Calculated properties

Within r2SCAN+D3(BJ), kesterite Cu$_{2}$ZnSiS$_{4}$ (I-4) is found to have a volume per atom of 18 A^3/atom. Experiment gives Cu2ZnSiS4 (Pmn21) a volume of 18.26 Å³/atom (296 K, diffraction). Within DFT-r2SCAN, tetragonal Al3 Cr1 Ni2 (P4/mmm) (remark: not the ground state) is found to have a volume per atom of 12 A^3/atom. Within PET-MAD-S 1.6 (machine-learned potential), trigonal B1 Cu1 Ti1 (P-3m1) (+3% isotropic strain within the (0001) plane) is found to have a volume per atom of 12 A^3/atom. Within DFT-r2SCAN, monoclinic Al7 Co1 Cu6 (P2/m) is found to have a volume per atom of 13 A^3/atom. rhombohedral Hf1 S6 Sn1 Ti1 (R-3) (R-3 chemical order, 100% hetero-pairs) was studied in MACE-MPA-0+D3(BJ) (machine-learned potential) (remark: doubtful: it relaxed to a cell whose proportions differ from the given one's by over 8%), where its volume per atom equals 21 A^3/atom. Within DFT-r2SCAN, tetragonal Pd1 Pt1 Sb4 (P4/mmm) is found to have a volume per atom of 24 A^3/atom. Within DFT-HSE06, tetragonal Cu2 Lu2 S5 (P4$_{2}$/m) is found to have a volume per atom of 20 A^3/atom. Within r2SCAN+D3(BJ), orthorhombic Br (Cmce) is found to have a volume per atom of 31 A^3/atom. Measurements on it find a volume of 31.89 Å³/atom (5 K, diffraction). Within DFT-PBEsol, A15 V$_{3}$Au is found to have a volume per atom of 14 A^3/atom. Experiment gives V3Au (Pm-3m) a volume of 15.57 Å³/atom (diffraction). tetragonal Al8 Ir1 (I4/mmm) (pressure: 10 GPa) was studied in mBEEF, where its volume per atom equals 14 A^3/atom. monoclinic Mg4 O16 Te3 W1 (C2) (-1% isotropic strain within the (001) plane) was studied in DFT-PBEsol, where its volume per atom equals 11 A^3/atom. cubic H1 N1 Zr1 (F-43m) was studied in OFR2, where its volume per atom equals 10 A^3/atom. Within DFT-PBEsol, orthorhombic Ir1 Mo1 O5 (Pmma) is found to have a volume per atom of 11 A^3/atom. Within BEEF-vdW, monoclinic Ni1 S4 Zr2 (Cm) (-1.5% uniaxial strain parallel to [010]) is found to have a volume per atom of 20 A^3/atom. hexagonal Ni7 W1 (P-6m2) (-1.5% uniaxial strain parallel to [1-100]) was studied in DFT-r2SCAN, where its volume per atom equals 11 A^3/atom. Within MACE-MPA-0 (machine-learned potential), monoclinic Ge1 Si7 (Cm) is found to have a volume per atom of 21 A^3/atom. monoclinic Cd1 Pb2 Sn1 Te4 (P2/m) was studied in DFT-PBEsol, where its volume per atom equals 31 A^3/atom. trigonal Cl6 Li2 Te1 (P-31m) (P-31m chemical order, 33% hetero-pairs) was studied in rev-vdW-DF2, where its volume per atom equals 22 A^3/atom. orthorhombic Ni1 O3 Sb1 (Pnma) was studied in DFT-r2SCAN (remark: not the ground state; doubtful: the cells may be in different spin or electronic states, so their differences needn't come from the stated change), where its volume per atom equals 11 A^3/atom. tetragonal Ag2 Cu1 In2 (I4/mmm) was studied in vdW-DF3-opt1, where its volume per atom equals 19 A^3/atom. monoclinic Hg1 Mo1 O4 (P2/c) was studied in DFT-PBEsol, where its volume per atom equals 13 A^3/atom. As measured, Hg1 Mo1 O4 (C2/c) has a volume of 13.58 Å³/atom (diffraction). Within DFT-PBEsol, monoclinic Al1 F6 Tl2 (C2/m) is found to have a volume per atom of 15 A^3/atom. Within DFT-r2SCAN, Sr2HgGe (P4/mmm) (P4/mmm order with 33% unlike pairs) is found to have a volume per atom of 30 A^3/atom. hexagonal Ag1 Au2 Ca3 In3 (P-62m) was studied in DFT-PBEsol, where its volume per atom equals 23 A^3/atom.